Sr2Ca2Mg2P2BiSb (Cm) was studied in HSE06, where its calculated bandgap energy equals 1.31 eV.
Ag4Zn2Al (I4/mmm, No. 139) was studied in HSE06, where its calculated bandgap energy equals 0.00 eV.
In experiments on BiTaO4 (phase not stated), the band gap is 2.7 eV. bismuth orthotantalate (Pnc2, No. 30) was studied in sX-LDA, where its calculated bandgap energy equals 4.15 eV.
TiMoSi2 (C2/m) was studied in optB86b-vdW, where its calculated bandgap energy equals 0.00 eV.
Within PBE0, CsRb2As (Fm-3m, No. 225) is found to have a calculated bandgap energy of 1.80 eV.
Within DD-RSH-CAM, La4N2O3 (C2/m, No. 12) is found to have a calculated bandgap energy of 3.17 eV.
In experiments on GeO2 (rutile, P42/mnm), the band gap is 4.6 eV. Within HLE17, β-cristobalite-type GeO2 (I-42d) is found to have a calculated bandgap energy of 4.67 eV.
PtZn2Ga (P63/mmc) was studied in r²SCAN, where its calculated bandgap energy equals 0.00 eV.
As measured, unstrained GaN (cubic, F-43m) has a band gap of 3.23 eV (300 K). Within r²SCAN, zincblende gallium mononitride (F-43m, No. 216) ((110) biaxial strain, ε = -2%) is found to have a calculated bandgap energy of 2.20 eV.
Experimentally, unstrained BN (phase not stated) has a band gap of 6.4 eV (300 K, indirect). Within DD-r2SCANH, w-boron nitride (+2.4% strain along [11-20], no Poisson relaxation) is found to have a calculated bandgap energy of 7.34 eV.
Within rVV10, Pt3Se4Te2 (P3m1) (+1.6% uniaxial strain along [11-20], other dimensions held) is found to have a calculated bandgap energy of 0.00 eV.
Within HSE06+D3(BJ), MoSTe (Cm, No. 8) (uniaxial strain ε = -3% along [010]) is found to have a calculated bandgap energy of 1.09 eV.
Within HSE12s, Pd8Ag (I4/mmm, No. 139) is found to have a calculated bandgap energy of 0.00 eV.
Cd4ZnS5 (R3m) was studied in PBEsol0, where its calculated bandgap energy equals 2.76 eV.
Within HSEsol, scandium monogermanide (Cmcm, No. 63) is found to have a calculated bandgap energy of 0.00 eV.
LaScSe2 (R3m, No. 160) (in the YScSe2 lattice) was studied in WC, where its calculated bandgap energy equals 0.00 eV.
CaZnSi (P4/nmm) was studied in vdW-DF3-opt1, where its calculated bandgap energy equals 0.00 eV.
Within GW (G0W0 from r2SCAN), HgZnSSe (R3m) is found to have a calculated bandgap energy of 0.52 eV.
Sc2Ge2S7 (C2/m) was studied in HSE06, where its calculated bandgap energy equals 1.44 eV.
Measurements on MnSb2O6 (P321) find a band gap of 1.78 eV (nanostructure, photoacoustic spectroscopy). Within PBEsol+DMFT, manganese(II) antimonate (P-31m, No. 162) is found to have a calculated bandgap energy of 2.62 eV.
Within MS-PBEl, PbSi3 (P-4m2) (on the lattice of SnSi3) is found to have a calculated bandgap energy of 0.00 eV.
Cs2Au2TeSe5 (C2, No. 5) was studied in PBEsol, where its calculated bandgap energy equals 0.62 eV.
Sn3S2Se2Te2 (P3m1, No. 156) was studied in HSE06+D3(BJ), where its calculated bandgap energy equals 0.00 eV.
Within LDA+U, Ba2CrO4 (I4/mmm, No. 139) is found to have a calculated bandgap energy of 0.00 eV.
When ZrSi (B27, Pnma) is measured, the band gap is 0 eV (metallic, no gap). Within HSE06, zirconium monosilicide (P2_1/m, No. 11) is found to have a calculated bandgap energy of 0.00 eV.
Within PBEsol, Sc2ZnAl (P4/mmm, No. 123) ((110) biaxial strain, ε = +2%) is found to have a calculated bandgap energy of 0.00 eV.
ZrTaTi2 (Fm-3m, No. 225) was studied in SCAN, where its calculated bandgap energy equals 0.00 eV.
Within r²SCAN, B2CSe (I-42d, No. 122) (5 GPa) is found to have a calculated bandgap energy of 1.03 eV.
potassium azide (R-3m, No. 166) (+4.5% shear deformation between [1-100] and [11-20]) was studied in HSE06, where its calculated bandgap energy equals 5.42 eV.
In the lab, Ta3Rh (Pm-3n) shows a band gap of 0 eV (A15, a metal, no gap). Within optB88-vdW, Ta3Rh (Pm-3n, No. 223) is found to have a calculated bandgap energy of 0.00 eV.
zirconium orthogermanate (Cmmm, No. 65) ((001) biaxial strain, ε_∥ = +1.5%, ε_⊥ = 0) was studied in r²SCAN, where its calculated bandgap energy equals 1.84 eV.
Ca3PtO4 (I4/mmm, No. 139) was studied in WC, where its calculated bandgap energy equals 1.87 eV.